- ScHf2Si2 in P4/mbm: PBEsol volume per atom 18 Å^3/atom
- In3AlGaP5 in C222_1: SevenNet-0 (machine-learned potential) volume per atom 24 Å^3/atom
- FeCuSb2Te2 in Pmc21: SOGGA (remark: not the ground state) volume per atom 27 Å^3/atom
- AgAlSTe in Cc: HSE06 volume per atom 26 Å^3/atom
- Mg2Ge2Sb3As in C2: r2SCAN volume per atom 30 Å^3/atom
- Ti5CN4 in I4/mmm: r2SCAN volume per atom 10 Å^3/atom
- CoCuAl12 in Cmmm: r2SCAN volume per atom 15 Å^3/atom
- HgIn2PbCl4 in C2/m: PET-OMat-S (machine-learned potential) volume per atom 32 Å^3/atom
- NbRhNi in Amm2: MACE-MPA-0 (machine-learned potential) volume per atom 14 Å^3/atom
- TlI3 in Pnma: r2SCAN volume per atom 42 Å^3/atom
- Fe6SiSnGe in P-6: WC volume per atom 13 Å^3/atom
- InGaPSb in Pmm2: PET-OMAD-S (machine-learned potential) volume per atom 27 Å^3/atom
- Ba8Au2P in C2/m: PBEsol volume per atom 47 Å^3/atom
- FeNi3 in Fmmm: PBEsol volume per atom 11 Å^3/atom; vs experimental value: FeNi3 (Pm-3m): volume 11.14 Å³/atom (diffraction)
- Y3Rh2In in P4/mmm: PET-MAD-S 1.6 (machine-learned potential) volume per atom 22 Å^3/atom
- BaSr4Nb4O15 in P3m1: MACE-MPA-0 (machine-learned potential) volume per atom 14 Å^3/atom